Calculated properties

Q: What does r²SCAN give for Rb2PbO2 in P212121?
A: The calculated direct gap Eg,dir is 2.848 eV.

Task: estimate the HSE result for InAlSb2 in No. 115.
Answer: calculated direct gap Eg,dir 1.178 eV

Task: estimate the r²SCAN result for Cd2SSe in P3m1.
Answer: calculated direct gap Eg,dir 1.216 eV

Task: estimate the HSE06@PBE result for Ba2ZrSnO6 in No. 123 (at 6 GPa).
Answer: calculated direct gap Eg,dir 5.380 eV
Measurements on BaZr0.5Sn0.5O3 (alloy, Pm-3m) at ambient pressure find a band gap of 4.2 eV (UV-vis diffuse reflectance at room temperature).

Task: estimate the HSE06@PBE result for Ta2O5 in Pmm2.
Answer: calculated direct gap Eg,dir 4.469 eV
In the lab, Ta2O5 (Amm2) shows a band gap of 4.0 eV (powder, diffuse reflectance).

Q: What does HSE give for In2AlAs3 in No. 156?
A: The calculated direct gap Eg,dir is 0.768 eV.

Q: What does HSE give for Ga3AlAs4 in No. 38 (sheared by +4.5% between the [100] and [010] axes)?
A: The calculated direct gap Eg,dir is 1.224 eV.
In the lab, Ga0.75Al0.25As (alloy, F-43m) shows a band gap of 1.81 eV (film, 300 K, direct, reflectivity).

Q: What does PBE0@PBE give for MgCdZn2Si2O8 in No. 5 (biaxial ε∥ = -0.5%, (010) plane)?
A: The calculated direct gap Eg,dir is 5.249 eV.

Q: What does r²SCAN give for CsRbCl2 in No. 164?
A: The calculated direct gap Eg,dir is 5.524 eV.

Task: estimate the GGA-PBEsol result for AgScPt3O8 in No. 160.
Answer: calculated direct gap Eg,dir 1.219 eV

Task: estimate the GGA-PBE result for an isolated sheet of TiSnS4 (ε_biax = +3% in plane).
Answer: calculated direct gap Eg,dir 0.666 eV

Q: What does PBEsol0 give for B1 NaF?
A: The calculated direct gap Eg,dir is 9.320 eV.
In the lab, NaF (Fm-3m) shows a band gap of 11.5 eV.